First-principles data

We ran revPBE+D3(BJ) on Ag1 Au1 Mg1 Sn1 [#216] and found that its volume is 18.6 Å3/atom.
We ran LDA on rock salt ZrC [#225] and found that its volume is 12.5 Å3/atom. In the lab, it shows a volume of 12.98 Å³/atom (298 K, diffraction).
We ran rev-vdW-DF2 on B5 Ga1 N3 P3 [#187] (P = 2 GPa) and found that its volume is 12.5 Å3/atom.
When Co1 Cu1 Sn2 Zr2 [#156] is calculated with PBEsol, the volume is 18.1 Å3/atom.
When Au1 F4 Na1 [#140] is calculated with PET-OMat-S (machine-learned potential), the volume is 14.8 Å3/atom. When it is measured, the volume is 13.90 Å³/atom (diffraction).
We ran GFN1-xTB (tight binding) on Al1 Ga1 P2 [#115] and found that its volume is 21.9 Å3/atom.
We ran PET-MAD-S 1.6 (machine-learned potential) on WMoSi4 [C2/m] and found that its volume is 13.3 Å3/atom.
We ran rVV10 on α-GeSe and found that its volume is 25.1 Å3/atom. As measured, GeSe (Pnma) has a volume of 22.57 Å³/atom (diffraction).
We ran LDA on B2 MgSc [#221] (under uniaxial strain of +1% in the [110] direction) and found that its volume is 21.7 Å3/atom.
When Ge1 Ni1 Pt1 Si1 [#31] (under uniaxial strain of +2% in the [010] direction) is calculated with PBE, the volume is 14.7 Å3/atom.
We ran RPBE+D3 on Al1 As4 Ga3 [#38] and found that its volume is 23.3 Å3/atom.
When Ag2InSn [P3m1] (-0.8% biaxial strain in the (0001) plane) is calculated with PBEsol, the volume is 20.8 Å3/atom.
When I1 Li1 [#186] (biaxial ε_∥ = -0.75%, (0001) plane) is calculated with PET-MAD-S 1.6 (machine-learned potential), the volume is 32.4 Å3/atom. Experiment gives unstrained I1 Li1 (Fm-3m) a volume of 27.00 Å³/atom (diffraction).
We ran MEAM (force field) on Pt2Al3 [P-3m1] (at 16 GPa) and found that its volume is 15.0 Å3/atom.
We ran MACE-MPA-0 (machine-learned potential) on C1 N3 Nb4 [#65] and found that its volume is 11.1 Å3/atom.
We ran MACE-MPA-0 (machine-learned potential) on GeSi5 [Pm] and found that its volume is 20.9 Å3/atom.
When diopside (CaMgSi2O6) [#15] (biaxial ε_∥ = -1%, (001) plane) is calculated with PBEsol, the volume is 10.8 Å3/atom. Measurements on unstrained CaMgSi2O6 (C2/c) find a volume of 10.96 Å³/atom (297 K, diffraction).
We ran SevenNet-l3i5+D3(BJ) (machine-learned potential) on Li2 Nb1 O6 Ta1 [#148] and found that its volume is 10.8 Å3/atom.
We ran r2SCAN on Sn2SeTe [R-3m] and found that its volume is 29.7 Å3/atom.
When N3 Nb1 Ta1 Ti1 [#15] is calculated with PBEsol, the volume is 10.1 Å3/atom.
We ran PBE on Ge1 N2 O1 Si1 [#8] and found that its volume is 13.1 Å3/atom.
When InGe2TaTe8 [Cm] (+0.75% uniaxial strain along [010]) is calculated with rev-vdW-DF2, the volume is 30.9 Å3/atom.
When rock salt SnSe is calculated with AM05, the volume is 26.4 Å3/atom. In experiments on it, the volume is 27.27 Å³/atom (diffraction).
When Co2 Fe1 Mn1 Ni4 [#25] (under uniaxial strain of +2.4% in the [001] direction) is calculated with MEAM (force field), the volume is 11.4 Å3/atom.
We ran LDA on Al1 As1 Ga1 Sb1 [#160] (under uniaxial strain of +1% in the [0001] direction) and found that its volume is 25.2 Å3/atom.
When Ga1 In2 N4 Sc1 [#8] (biaxial ε_∥ = -1%, (001) plane) is calculated with LDA, the volume is 13.7 Å3/atom.
We ran PBEsol on Fe2 Li1 Tl1 [#194] and found that its volume is 14.9 Å3/atom.
When CsCl-type LaZn [#221] is calculated with WC, the volume is 25.1 Å3/atom. Experiment gives it a volume of 26.37 Å³/atom (diffraction).
We ran r2SCAN on Co1 Ni1 Pt2 Si2 [#160] and found that its volume is 14.2 Å3/atom.
When C1 Ge1 Si2 [#122] (biaxial ε_∥ = +2%, (001) plane) is calculated with LDA, the volume is 14.8 Å3/atom.
We ran PBEsol on Hf1 Ni4 Sc1 [#216] and found that its volume is 13.2 Å3/atom.
We ran PET-OMAD-S (machine-learned potential) on Al2 Ga1 In1 P4 [#160] (biaxial ε_∥ = -3%, (0001) plane) and found that its volume is 20.6 Å3/atom.